Simulation summary

When AgLiSe4SiZn (I-4) is calculated with PET-MAD-S 1.6+D3(BJ) (machine-learned potential), the formation energy per atom is -0.71 eV per atom.
When Na2Ga2S3Se (R3m) is calculated with rVV10, the formation energy per atom is -0.32 eV per atom.
When MoTe2 (P-6m2) is calculated with rVV10, the formation energy per atom is -0.17 eV per atom. As measured, MoTe2 (P21/m) has a formation enthalpy of -84 kJ/mol, or -0.2902 eV/atom (powder, 298.15 K, quoted from O'Hare and Hope).
When PdYZn4 (R3m) is calculated with SG4, the formation energy per atom is -0.39 eV per atom.
When CuTl2PS2 (I-4m2) is calculated with GGA-PBEsol, the formation energy per atom is -0.08 eV per atom.
When Ag2CaS2 (P-3m1) is calculated with r2SCAN meta-GGA, the formation energy per atom is -1.04 eV per atom.
When Ca2MgTeO6 (C2/m) is calculated with DFT-LDA (remark: doubtful: it includes the strain energy of another functional's geometry), the formation energy per atom is -2.70 eV per atom.
We ran PET-MAD-S 1.6 (machine-learned potential) on Bi2PS (R-3m) (remark: doubtful: it relaxed to a cell whose proportions differ from the given one's by over 8%) and found that its formation energy per atom is -0.03 eV per atom.
We ran DFT-LDA on BaZn2 (P6/mmm) and found that its formation energy per atom is -0.08 eV per atom.
We ran r²SCAN-L on CHf4N3 (Pmmm) and found that its formation energy per atom is -1.73 eV per atom.
We ran WC on AgH3K (I4/mmm) (remark: doubtful: it includes the strain energy of another functional's geometry) and found that its formation energy per atom is -0.04 eV per atom.
When GeTi3 (Pm-3m) is calculated with PET-OMAD-S (machine-learned potential), the formation energy per atom is -0.46 eV per atom.